hybrid DFT (HSE06) run on InB3P3Sb in P3m1, trigonal finished: volume per atom = 16.1 Å^3/atom
PET-OMat-S (machine-learned potential) run on Cd6Te5Se in Cm finished: volume per atom = 35.2 Å^3/atom
EAM (force field) run on Au4Ag in I4/mmm, tetragonal finished: volume per atom = 16.9 Å^3/atom
DFT (PBEsol) run on NiAlSb in F-43m, cubic finished: volume per atom = 17.1 Å^3/atom
DFT (PBEsol) run on La3CoSn in Pm-3m, cubic, (111) biaxial strain, ε = +1.6% finished: volume per atom = 28.9 Å^3/atom
hybrid DFT (HSE06) run on TiMo2SiC2 in P63/mmc finished: volume per atom = 11.5 Å^3/atom
HSEsol run on Nb5Ag in Cmmm, orthorhombic, under uniaxial strain of +3% in the [100] direction finished: volume per atom = 17.5 Å^3/atom
DFT (PBEsol) run on L12 TaIr3 in Pm-3m, cubic, pressurized to 6 GPa finished: volume per atom = 14.4 Å^3/atom [experiment: TaIr3 (Pm-3m) at ambient pressure: volume = 14.67 Å³/atom (diffraction)]